Computed values

Calculations on HfSiC2 [P3m1, #156] with PBE yield a lattice parameter along the a axis of 3.319 angstrom, a unit-cell edge length c of 11.12 angstrom, a mass density of 7.219 g/cm^3, a mean distance to the closest neighbouring atom of 1.992 angstrom, a min. Hf–1NN distance of 2.098 angstrom and a distance from Hf to its farthest first-shell neighbor of 2.233 angstrom.
With PBE, we obtain for GaBP2 [R3m, #160] (biaxial ε_∥ = +1.6%, (0001) plane) a CBM effective mass of 0.34 m_e.
Calculations on RbZn4As3 [P4/mmm, #123] (biaxial ε_∥ = -1.5%, (001) plane) with PET-OMat-S (machine-learned potential) (remark: without LO-TO splitting) yield an ω_max(Γ) of 217 cm⁻¹.
Calculations on AlH3 [R-3c] (+1% uniaxial strain along [0001]) with PBEsol yield a calculated VBM–CBM gap of 1.9 eV. When unstrained AlH3 (R-3c) is measured, the optical gap is 3.72 eV (powder, UV-vis diffuse reflectance absorption edge).
With PBEsol, we obtain for Ti2V2Si3Hf [Pmmm, #47] a ΔE_f of -0.4 eV atom⁻¹.
Calculations on RbLaSi4 [Pmmm, #47] with PBEsol yield a density of states within about 0.2 eV of the Fermi energy of 0.322 states/eV per atom.
With PBE+D3(BJ), we obtain for LiBiI4 [Imma, #74] a calculated VBM–CBM gap of 1.7 eV.
With PBE+D4, we obtain for ordered InSe0.5S0.5 [P-6m2, #187] a m_h* (harmonic average over directions) of 0.159 m_e.
With PBEsol, we obtain for Ta2W3 [Fmmm] (-1% uniaxial strain along [100]) a lattice parameter along the a axis of 3.148 angstrom, a unit-cell parameter b of 4.572 angstrom, a unit-cell edge length c of 22.69 angstrom, a mass density of 18.58 g/cm^3, a mean distance to the closest neighbouring atom of 2.729 angstrom and a min. Ta–1NN distance of 2.770 angstrom.
Calculations on ordered In0.5Ga0.5P0.5As0.5 [P3m1, #156] (biaxial ε_∥ = -2.4%, (0001) plane) with MACE-MPA-0 (machine-learned potential) yield an atomic volume of 24 Å³ per atom.
Calculations on YInGa2O6 [R3] with PBEsol yield a CBM effective mass of 0.27 m_e.
Calculations on NaCuMnO2 [Pnma, #62] with PBE+U yield a max. atomic spin moment m_s of 4.170 Bohr magnetons.